Simulation summary

1T-NbS2; MVS; density of states N(E) averaged over approximately EF ± 0.2 eV 0.600 states/eV per atom; ⟨vF⟩ 4.519 10⁵ m/s
cubic Cu6MoO8 (Pm-3, #200); SevenNet-0 (machine-learned potential); bulk modulus K 123 GPa
monoclinic RbAlS2 (C2/c, #15); r2SCAN0; computed minimum direct band gap 5.380 eV; median photon energy hν for optical transitions 9.327 eV
CoCuAl (F-43m); PET-OMat-S (machine-learned potential); min. optical phonon freq. at Γ (imag. as negative) 209.3 cm^-1
orthorhombic Ta5Mo (Cmmm, #65); HSE06; computed band gap 0.00 eV
Sc4Fe2O (I4/mmm); OFR2; total magnetic moment per atom 0.33 μB/atom
tetragonal Ti2MnRh2CoAl2 (P-4m2, #115); PBEsol; V/N 12.9 Å^3/atom
hexagonal Ru9Al (P-6m2, #187); PBEsol; density of states N(E) averaged over approximately EF ± 0.2 eV 0.773 states/eV per atom
monoclinic Cs4BiPO5 (Cm, #8); HSE06+BSE; median photon energy hν for optical transitions 6.613 eV
monoclinic W2MoCo2Ni7 (C2/m, #12), -4.5% biaxial strain in the (010) plane; r2SCAN; density of states N(E) averaged over approximately EF ± 0.4 eV 0.954 states/eV per atom; strain energy Es 52.50 meV/atom; average in-plane stress (tensile positive) -10.27 GPa
CuPt-ordered InAs0.5Sb0.5, at 2 GPa; rMS-RPBEl; V/N 31.1 Å^3/atom
Fe2CoAlC (P4/mmm); HSE06; total magnetic moment per atom 1.25 μB/atom
orthorhombic Li3AgI4 (Amm2, #38); DSH; computed band gap 5.42 eV
tetragonal HgInGa4Te8 (P-42m, #111); PET-MAD-S 1.6 (machine-learned potential); ΔHf -0.40 eV per atom
monoclinic ZnTeSe2 (C2/m, #12), on the lattice of HgTeSe2; HSE06+D3(BJ); computed band gap 0.78 eV
tetragonal LuNiP2 (P4/nmm, #129); HISS; V/N 15.4 Å^3/atom
orthorhombic CoPt5 (Amm2, #38); PET-OMat-S (machine-learned potential); ΔHf 0.00 eV per atom
hexagonal SnMg2F6 (P-62m, #189); r2SCAN; conduction-band effective mass 0.61 m_0
rhombohedral AgSbSeS (R3m, #160); PET-OMAD-S (machine-learned potential); V/N 21.5 Å^3/atom
monoclinic Lu2AlNbO7 (Cm, #8), -0.8% biaxial strain in the (001) plane; r2SCAN; largest Al–ligand distance in the first coordination shell 1.805 Å; (001) out-of-plane strain 0.840 %
tetragonal In4Al2Sb3As3 (P-4m2, #115), +2.4% biaxial strain in the (001) plane, other dimensions held; HSE06; energy at which optical absorption first reaches 10 per micrometre 1.753 eV; reflectance at 589 nm 37.82 %; index of refraction at 589 nm 3.918; index of refraction at 193 nm 0.929; imaginary part of the refractive index at 193 nm 2.296
hexagonal Nb3Co3Ge2Si (P-62m, #189); PET-OMat-S (machine-learned potential); ΔHf -0.47 eV per atom
rhombohedral RbK4CuAs2 (R-3m, #166), on the lattice of RbK4CuSb2; HSE06 (remark: doubtful: the differences between the cells may be largely numerical noise or rounding); elastic constant C11 15.57 GPa; elastic constant C12 4.62 GPa; elastic constant C13 2.59 GPa
NaMnPO5 (P-1), +3% shear strain between [001] and [010]; r2SCAN (remark: doubtful); reciprocal of the direction-averaged inverse hole effective mass 1.943 m_0
hexagonal AuSn (P6/mmm, #191); MACE-MPA-0 (machine-learned potential) (remark: doubtful: it relaxed to a cell whose proportions differ from the given one's by over 8%); V/N 24.9 Å^3/atom [measured: AuSn (P63/mmc): volume = 22.35 Å³/atom (diffraction)]
anti-Ruddlesden–Popper Ca4Bi2O, +4.5% biaxial strain in the (100) plane; r2SCAN; conduction-band effective mass 0.25 m_0
triclinic ordered AgAlS0.5Te1.5 (P1, #1), P1 order with 50% unlike pairs; HSE06; a-axis lattice constant 6.295 Å; lattice constant b 6.176 Å; lattice parameter c 7.219 Å; mass density 5.034 g/cc; mean NN distance 2.493 Å
Mn5NiCo6 (Cmmm); MACE-MPA-0 (machine-learned potential); bulk modulus K 165 GPa
cubic VO2 (Fm-3m, #225), on the lattice of WO2; PBEsol; elastic-constant Debye temperature TD 629.7 K [measured: unstrained VO2 (semiconducting (low-temperature), P21/c): Debye temperature = 750 K (150 to 300 K, calorimetric, heat capacity)]
rhombohedral TiSe2 (R-3m, #166); rev-vdW-DF2; elastic constant C13 12.89 GPa; elastic constant C33 38.84 GPa; elastic constant C44 4.06 GPa; VRH Poisson's ratio 0.303
C54 RuAl2, +3.6% uniaxial strain along [010], other dimensions held; PBEsol; strain energy Es 16.72 meV/atom; uniaxial stress (tension positive) 10.28 GPa
VSb3S8 (R-3m); rev-vdW-DF2; ΔHf -0.46 eV per atom